Computed values

| Crystal | Symmetry | Case | Functional | Remark | top zone-centre optical mode [cm^-1] | lab value |
|---|---|---|---|---|---|---|
| rhombohedral Ba₄CaSe₅ | #166 | in the unit cell of Ba₄CaTe₅ | r2SCAN | without LO-TO splitting | 177 | - |
| indium phosphide | - | (110) in-plane biaxial strain of +1% | PBEsol | without LO-TO splitting | 292 | unstrained InP (zinc blende, F-43m): highest zone-centre phonon = 302 cm⁻¹ (confocal micro-Raman) |